[PBE] PbSi₂Ge₃ (I-4m2): calculated band gap Eg = 0.00 eV
[PBEsol] sphalerite ZnSe, +1% uniaxial deformation along [111] (remark: without LO-TO splitting): maximum zone-center phonon frequency (no LO-TO splitting) = 209 cm⁻¹; vs experiment: unstrained ZnSe (zinc blende, F-43m): highest zone-centre phonon 205 cm⁻¹ (powder, 300 K, Raman scattering)
[TPSS] MgPb3 (Pm-3m): calculated band gap Eg = 0.00 eV
[LDA] Zn6PAs3 (R-3m): atomic volume = 18.9 Å3/atom
[PET-OMat-S (machine-learned potential)] lithium beryllium arsenide (LiBeAs) (P4/nmm), -2% uniaxial deformation along [100] (remark: without LO-TO splitting): maximum zone-center phonon frequency (no LO-TO splitting) = 556 cm⁻¹
[revTPSS] L10 TiAl, -2% uniaxial deformation along [100]: calculated band gap Eg = 0.00 eV; vs experiment: unstrained TiAl (phase not stated): band gap 0 eV (metallic, no gap)
[LAK] Al₃GaSb₂As₂ (Fmm2), +0.8% isotropic strain within the (001) plane: calculated band gap Eg = 1.08 eV
[rigid-ion Morse (force field)] monoclinic ZrO₂ (P2₁/c), -1% isotropic strain within the (010) plane: energy difference ΔE with respect to the unstrained lattice = 1.822 meV per atom, average of the two in-plane principal stresses (tension taken as positive) = -2.622 GPa
[r2SCAN+D4] 19H-SiC (remark: doubtful: it includes the strain energy of another functional's geometry): formation energy = -0.38 eV per atom; vs experiment: SiC (phase not stated): formation enthalpy -66.2 kJ/mol (298 K)
[WC] barium lead fluoride (BaPbF₆) (R-3m): stiffness matrix element C33 = 128.4 GPa, stiffness matrix element C44 = 15.96 GPa, νH = 0.330, longitudinal wave velocity of the polycrystalline aggregate = 3.726 km s⁻¹, polycrystalline transverse sound velocity = 1.876 km s⁻¹, Debye temperature (elastic) = 249.5 K
[PBE+D3] indium gallium selenide (InGaSe₃) (R3c) (remark: doubtful: it includes the strain energy of another functional's geometry): formation energy = -0.46 eV per atom
[GFN1-xTB (tight binding)] In2AlP2As (P3m1), -1.5% biaxial strain in the (0001) plane: energy difference ΔE with respect to the unstrained lattice = 4.092 meV per atom, average of the two in-plane principal stresses (tension taken as positive) = -1.820 GPa
[LAK] cubic SrZrO₃, at 2.5 gigapascals: atomic volume = 14.4 Å3/atom; vs experiment: SrZrO3 (Pnma) at ambient pressure: volume 13.79 Å³/atom (diffraction)
[PBE] RuNbO4 (Cmmm), +0.8% uniaxial strain along [100]: a = 6.751 Å, b-axis length = 6.744 Å, cell length c = 3.034 Å, D_calc = 6.202 g cm⁻³, mean NN distance = 2.020 Å, smallest first-neighbour distance of oxygen = 2.016 Å
[PBE] Pd3Nb2Se8 (Pbam): calculated direct band gap = 0.569 eV
[LDA] TiCoNiAl (P4mm): density of states N(E) averaged over approximately EF ± 0.2 eV = 0.988 states/eV per atom, avg. Fermi velocity vF = 2.513 10⁵ m/s, largest single-site spin moment (m_max) = 0.000 μB
[PBEsol] FeSi-type RuGe: atomic volume = 14.1 Å3/atom
[PBE+D3(BJ)] calcium magnesium nitride (CaMg₂N₂) (P-3m1) (remark: without LO-TO splitting): maximum zone-center phonon frequency (no LO-TO splitting) = 503 cm⁻¹
[PBEsol+D3(BJ)] AlBPSb (R3m): electron band mass = 0.31 mₑ
[MACE-MPA-0+D3(BJ) (machine-learned potential)] Al₂CS (R3m), -2% isotropic strain within the (0001) plane: energy difference ΔE with respect to the unstrained lattice = 12.58 meV per atom, average of the two in-plane principal stresses (tension taken as positive) = -6.988 GPa
[LDA (VWN)] W2SSe3 (P3m1): calculated band gap Eg = 0.75 eV
[PBEsol] NiZnTe2 (R3m): formation energy = -0.15 eV per atom
[PBE+U] gadolinium vanadium carbide (Gd₂VC₄) (Ibam): magnetization M = 1.84 μB per atom
[PBE] TiSn₄S₉Se (P3m1) (remark: doubtful: it includes the strain energy of another functional's geometry): formation energy = -0.47 eV per atom